Computed values

| Formula | Symmetry | Case | experiment | Functional | Remark | Result |
|---|---|---|---|---|---|---|
| PbCaSb4O12 | P-31m | -1% strain applied along the [1-100] axis | - | DFT (PBEsol) | - | calculated lowest direct band-gap energy E_dir 2.897 eV |
| ordered W0.5Mo0.5O3 | - | isolated sheet, uniaxial ΔL/L0 = -1% along the in-plane direction orthogonal to a shortest lattice vector | - | DFT (PBE) | - | in-plane lateral strain 0.238 % |
| SnGe2O6 | C222 | on the lattice of Ti2SnO6 | - | HSE06 hybrid DFT | - | calculated bandgap 3.3 eV |
| NiAgIn4 | I422 | +1% (001) biaxial strain | - | RPBE | - | electronic density of states near the Fermi level (within about 0.2 eV) 0.496 states/eV per atom |
| NbSn3S7Se | P3m1 | - | - | rev-vdW-DF2 | - | electronic density of states near the Fermi level (within about 0.4 eV) 0.229 states/eV per atom |
| ordered In0.5Ga0.5S | - | isolated sheet, at the lattice parameters of InGaSe2 | - | DFT-LDA | doubtful | EA 5.0 eV |
| TiWPtCu | P4mm | - | - | RPBE | - | E_form -0.2 eV/atom |
| HfZrGe2O8 | I-4 | -3% biaxial strain in (001), no Poisson relaxation | - | DFT (PBEsol) | - | strain energy Es 36.99 meV atom⁻¹; avg. in-plane stress (+ = tension) -20.23 GPa |
| ordered Cd0.25Zn0.75Te | Cm | - | - | Stillinger-Weber (force field) | - | volume per atom 30 Å^3/atom |
| Sr2HfSnO6 | C2/m | - | - | DFT (PBEsol) | - | E_form -2.9 eV/atom |
| YScAlN3 | Imm2 | - | - | DFT (PBE) | - | directional harmonic mean hole mass ⟨1/mh*⟩⁻¹ 0.385 mₑ |
| Al3As2Sb | P3m1 | +1% biaxial strain in the (10-10) plane | - | DFT (PBEsol) | - | volume per atom 25 Å^3/atom |
| CsSrI3 | P1 | - | - | PET-OMat-S (machine-learned potential) | - | volume per atom 55 Å^3/atom |
| Ga2AlP2Sb | P3m1 | - | - | DFT (PBEsol) | - | E_form -0.3 eV/atom |
| In2AlAsSb2 | Imm2 | -4.5% (001) biaxial strain | - | DFT-LDA | without LO-TO splitting | maximum zone-center phonon frequency (no LO-TO splitting) 347 cm⁻¹ |
| W2RuFe3 | Ama2 | - | - | WC | doubtful: it includes the strain energy of another functional's geometry | E_form 0.0 eV/atom |
| MoP | P63/mmc | - | - | DFT (PBEsol) | - | lowest Γ-point phonon frequency excluding acoustic modes (imaginary reported as negative) 178.7 cm⁻¹ |
| ordered Hf0.5Zr0.5O2 | P-4m2 | +2.4% strain applied along the [001] axis | - | HSE06@PBE | - | calculated bandgap 6.4 eV |
| Mg2GeO4 | P-3m1 | +1% (0001) biaxial strain | Mg2GeO4 (spinel, Fd-3m): optical gap = 5.1 eV (film, spectroscopic ellipsometry) | HSE06@PBE | - | calculated lowest direct band-gap energy E_dir 5.079 eV |
| Zr2CN | P3m1 | - | - | DFT (PBE) | - | volume per atom 13 Å^3/atom |
| IrPt2NiAl4 | Pmm2 | - | - | r2SCAN meta-GGA | - | electronic density of states near the Fermi level (within about 0.2 eV) 0.334 states/eV per atom |
| ZnTiBi2 | P3m1 | +2.4% biaxial strain in (0001), no Poisson relaxation | - | DFT (PBE) | - | strain energy Es 6.308 meV atom⁻¹; avg. in-plane stress (+ = tension) 1.548 GPa |
| HfTi3O8 | Cm | +2% biaxial strain in the (100) plane | - | DFT (PBEsol) | - | distance from Ti to its farthest first-shell neighbor 2.262 Å; strain component in the direction normal to (100) -2.448 % |
| In3N2P | P3m1 | - | - | LAK | - | electronic density of states near the Fermi level (within about 0.4 eV) 0.058 states/eV per atom |
| Te2SeO9 | P-3m1 | at p = 12 GPa | - | PET-OMat-S (machine-learned potential) | - | volume per atom 12 Å^3/atom |
| tetragonal PbTiO3 | P4mm | - | - | DFT (PBE) | - | calculated bandgap 2.0 eV |
| Y4Sc2InGaN8 | Pm | - | - | PET-OMat-S (machine-learned potential) | without LO-TO splitting | maximum zone-center phonon frequency (no LO-TO splitting) 586 cm⁻¹ |
| RbSbF6 | R-3 | +2.4% (10-10) biaxial strain | - | DFT (PBEsol) | - | volume per atom 17 Å^3/atom |
| ZrTiGeSi3 | C2 | +1% (001) biaxial strain | - | DFT-LDA | - | unit-cell parameter a 4.989 Å; cell length b 8.523 Å; length of lattice vector c 5.011 Å; mass per unit volume 5.316 g/cc; mean nearest-neighbor separation 2.593 Å; minimum first-shell coordination distance d_min of Si 2.574 Å |
| akimotoite (MgSiO3) | R-3 | - | volume = 8.75 Å³/atom (diffraction) | rigid-ion Morse (force field) | - | volume per atom 9 Å^3/atom |
| ordered AlP0.2As0.8 | Cm | - | - | DFT (PBEsol) | doubtful | electron band mass 0.31 mₑ |
| calcite-type SrCO3 | R-3c | +3% uniaxial strain along [1-100] | - | r2SCAN meta-GGA | doubtful | directional harmonic mean hole mass ⟨1/mh*⟩⁻¹ 2.659 mₑ |